We ran HSE06 on a Re-on-Si substitution in orthorhombic MgCu₂SiS₄ in Pmn2₁, #31 (1 out of 4) and found that its a is 7.610 angstrom, its cell length b is 6.488 angstrom, its c lattice constant is 6.220 angstrom, its average distance from the dopant site to its 4 nearest neighbors is 2.254 angstrom and its volumetric strain based on volume per atom is 1.159 %. When cubic Ra₂CaWO₆ in Fm-3m, #225 is calculated with r2SCAN, the a is 8.520 angstrom, the crystallographic density Dx is 8.291 g/cm³, the mean nearest-neighbour (NN) spacing is 2.192 angstrom and the min. internuclear distance is 1.938 angstrom. We ran r2SCAN on a Cu-on-Sc substitution in cubic Sc₄C₃ in I-43d, #220 (1 out of 16) and found that its a is 7.169 angstrom, its average distance from the dopant site to its 3 nearest neighbors is 2.026 angstrom and its volumetric strain based on volume per atom is -1.547 %. We ran PBEsol on tetragonal Fe₅Ga₂Al in I4/mmm, #139 and found that its a is 4.071 angstrom and its c lattice constant is 11.09 angstrom. We ran PBEsol on 4H-Ge and found that its a is 4.016 angstrom, its c lattice constant is 13.16 angstrom, its crystallographic density Dx is 5.248 g/cm³, its mean nearest-neighbour (NN) spacing is 2.457 angstrom and its smallest separation between two non-hydrogen atoms is 2.454 angstrom. When Ge (P63/mmc) is measured, a = 3.99, c = 13.107 Å (4-layer polytype, powder X-ray diffraction refinement). When Ge (diamond, Fd-3m) is measured, the density is 5.32 g/cm³ (298 K). When a vanadium-on-Ti substitution (next to 4 Al and 8 Ti) in tetragonal Ti₅Zn₂Al in I4/mmm, #139 (1 out of 20) is calculated with r2SCAN, the a is 3.989 angstrom, the c lattice constant is 15.84 angstrom, the average distance from the dopant site to its 12 nearest neighbors is 2.808 angstrom and the volumetric strain based on volume per atom is -0.836 %. We ran r2SCAN on a Ga-on-Pb substitution (site 1 of 2) in monoclinic MgPb₄Se₅ in C2/m, #12 (1 out of 12) and found that its a is 7.332 angstrom, its cell length b is 4.219 angstrom, its c lattice constant is 17.70 angstrom, its average distance from the dopant site to its 6 nearest neighbors is 2.889 angstrom and its volumetric strain based on volume per atom is -2.100 %. We ran PBEsol on monoclinic FeAuSb₄ in P2₁/c, #14 and found that its a is 6.393 angstrom, its cell length b is 6.405 angstrom, its c lattice constant is 6.449 angstrom, its crystallographic density Dx is 9.318 g/cm³, its mean nearest-neighbour (NN) spacing is 2.531 angstrom and its cell angle beta (conventional cell) is 92.94 deg. We ran r2SCAN on tetragonal RuIr₄ in I4/m, #87 and found that its a is 6.056 angstrom, its c lattice constant is 3.831 angstrom, its crystallographic density Dx is 20.56 g/cm³, its mean nearest-neighbour (NN) spacing is 2.697 angstrom and its min. internuclear distance is 2.695 angstrom. We ran r2SCAN on a Cd-on-Zn substitution in tetragonal Y₂Pd₄ZnSi₃ in P-4m2, #115 (1 out of 4) and found that its a is 4.163 angstrom, its c lattice constant is 10.09 angstrom, its average distance from the dopant site to its 4 nearest neighbors is 2.604 angstrom and its volumetric strain based on volume per atom is 1.009 %. We ran r2SCAN on hexagonal Hg₂NBr in P6₃/mmc, #194 and found that its a is 6.671 angstrom and its c lattice constant is 11.30 angstrom. Experimentally, it has a = 6.65, c = 11.26 Å (diffraction). We ran r2SCAN on La8Ge5As in I-4 and found that its a is 9.370 angstrom and its c lattice constant is 9.357 angstrom. We ran PBEsol on a F-on-O substitution (6-fold site) in tetragonal Ba₂EuTaO₆ in I4/m, #87 (1 out of 18) and found that its a is 5.968 angstrom, its c lattice constant is 8.642 angstrom, its d_avg (doped site to nearest atom) is 2.225 angstrom and its volumetric strain based on volume per atom is 1.570 %. When N substituting for O (site 1 of 2) in Ba2Ir3O9 in I23 (1 in 18) is calculated with r2SCAN, the a is 9.453 angstrom, the average distance from the dopant site to its 2 nearest neighbors is 1.831 angstrom and the volumetric strain based on volume per atom is 0.040 %. We ran r2SCAN+D3(BJ) on monoclinic Hf₄ZrSTe₉ in Cm, #8 and found that its a is 24.50 angstrom, its cell length b is 3.936 angstrom, its c lattice constant is 9.607 angstrom, its crystallographic density Dx is 7.276 g/cm³, its mean nearest-neighbour (NN) spacing is 2.808 angstrom and its cell angle beta (conventional cell) is 101.9 deg. When cubic AgCd in Pm-3m, #221 is calculated with r2SCAN, the a is 3.352 angstrom. In the lab, AgCd (Pm-3m) shows a = 3.33 Å (β', B2, phase below 210 °C). When an As-on-Te substitution in chalcopyrite AgAlTe₂ (1 out of 16) is calculated with r2SCAN, the a is 6.353 angstrom, the c lattice constant is 12.00 angstrom, the average distance from the dopant site to its 4 nearest neighbors is 2.501 angstrom and the volumetric strain based on volume per atom is -1.527 %. When Sc3Rh in Pnma is calculated with r2SCAN, the a is 6.639 angstrom, the cell length b is 8.478 angstrom and the c lattice constant is 6.065 angstrom. When a Sb-on-Mo substitution in trigonal MoN in P3m1, #156 (1 out of 18) is calculated with r2SCAN, the a is 2.880 angstrom, the c lattice constant is 2.883 angstrom, the average distance from the dopant site to its 6 nearest neighbors is 2.371 angstrom and the volumetric strain based on volume per atom is 2.783 %. When Cd2P2O7 in P-1 is calculated with HSE06, the a is 6.612 angstrom, the cell length b is 6.760 angstrom and the c lattice constant is 6.920 angstrom. When a Zr-on-W substitution (site 1 of 3) in tetragonal TaNbW₄Mo₂ in P-4m2, #115 (25% Zr doping) is calculated with r2SCAN, the a is 4.559 angstrom, the c lattice constant is 6.490 angstrom, the average distance from the dopant site to its 8 nearest neighbors is 2.829 angstrom and the volumetric strain based on volume per atom is 3.830 %. When monoclinic In₂AlAs₂Sb in Cm, #8 is calculated with HSE06, the a is 14.31 angstrom, the cell length b is 4.312 angstrom, the c lattice constant is 6.101 angstrom, the crystallographic density Dx is 5.137 g/cm³, the mean nearest-neighbour (NN) spacing is 2.566 angstrom and the cell angle beta (conventional cell) is 114.9 deg. We ran PBEsol on an O-on-C substitution in rhombohedral MgFe₃C in R-3m, #166 (1 out of 7) and found that its a is 5.342 angstrom, its c lattice constant is 6.536 angstrom, its average distance from the dopant site to its 6 nearest neighbors is 1.899 angstrom and its volumetric strain based on volume per atom is 0.395 %. We ran r2SCAN on a Hf-on-Zr substitution in cubic ZrTaCo₄ in F-43m, #216 (1 out of 4) and found that its a is 6.838 angstrom, its average distance from the dopant site to its 16 nearest neighbors is 2.859 angstrom and its volumetric strain based on volume per atom is -0.318 %. When tetragonal La₂CuIn₇ in P4mm, #99 is calculated with r2SCAN, the a is 4.685 angstrom and the c lattice constant is 11.76 angstrom. We ran r2SCAN on TiRuFeGe in F-43m and found that its a is 5.907 angstrom. We ran r2SCAN on a S-on-Te substitution (site 1 of 7) in triclinic Cd₆HgTe₇ in P1, #1 (1 out of 14) and found that its a is 4.609 angstrom, its cell length b is 7.971 angstrom, its c lattice constant is 13.79 angstrom, its average distance from the dopant site to its 4 nearest neighbors is 2.593 angstrom and its volumetric strain based on volume per atom is -2.294 %. We ran r2SCAN on a Cu-on-Ca substitution in tetragonal ordered Sr₀.₈Ca₀.₂O in I4/m, #87 (1 out of 4) and found that its a is 7.965 angstrom, its c lattice constant is 5.144 angstrom, its average distance from the dopant site to its 6 nearest neighbors is 2.405 angstrom and its volumetric strain based on volume per atom is -1.139 %. We ran PBEsol on a Ba-on-La substitution in hexagonal LaCo₄Al in P-6m2, #187 (1 out of 6) and found that its a is 5.143 angstrom, its c lattice constant is 3.810 angstrom, its average distance from the dopant site to its 18 nearest neighbors is 3.170 angstrom and its volumetric strain based on volume per atom is 0.948 %. When TlSe-type InGaTe2 in I4/mcm is calculated with r2SCAN, the a is 8.539 angstrom, the c lattice constant is 6.785 angstrom, the crystallographic density Dx is 5.904 g/cm³, the mean nearest-neighbour (NN) spacing is 2.837 angstrom and the min. internuclear distance is 2.652 angstrom. When a P-on-S substitution in tetragonal Rb₂Cu₂TiS₄ in P4₂/mcm, #132 (6.25% P doping) is calculated with r2SCAN, the a is 5.607 angstrom, the c lattice constant is 13.26 angstrom, the average distance from the dopant site to its 3 nearest neighbors is 2.294 angstrom and the volumetric strain based on volume per atom is 0.311 %. When a Rh-on-Co substitution (next to 4 Co and 8 Fe) in tetragonal Fe₄Co₃Pd in I4/mmm, #139 (1 out of 12) is calculated with PBEsol, the a is 3.891 angstrom, the c lattice constant is 12.39 angstrom, the average distance from the dopant site to its 12 nearest neighbors is 2.592 angstrom and the volumetric strain based on volume per atom is 1.238 %.